As measured, CsNbB2O6 (Pmn21) has a volume of 14.58 Å³/atom (diffraction). DFT (r2SCAN) gives CsNbB2O6 (No. 31) a volume of 14.8 Å³ per atom. r²SCAN+U gives PbMnO3 (No. 186) a volume of 12.2 Å³ per atom. DFT (r2SCAN) predicts that Ni2V8O15 (C2/c) has a volume of 9.8 Å³ per atom. hybrid DFT (HSE06) gives Zr2TiO6 (No. 136) a volume of 11.9 Å³ per atom. DFT (r2SCAN) gives GaGe2P (No. 122) a volume of 21.7 Å³ per atom. r²SCAN+U gives GdTiMoO6 (No. 11) a volume of 11.8 Å³ per atom. r²SCAN+rVV10 predicts that Hf7SiO16 (No. 1) has a volume of 11.1 Å³ per atom. hybrid DFT (HSE06) gives LaGdCuTiO6 (No. 4) a volume of 12.1 Å³ per atom. DFT (r2SCAN) predicts that Ti3Co2Cu2Sb4 (R3m) has a volume of 18.7 Å³ per atom. r²SCANh predicts that Bi3TaO7 (No. 63) has a volume of 14.3 Å³ per atom. DFT (r2SCAN) gives KTiSb (P4/nmm) a volume of 29.9 Å³ per atom. r²SCAN+U gives CaGdTiMoO6 (No. 4) a volume of 12.0 Å³ per atom.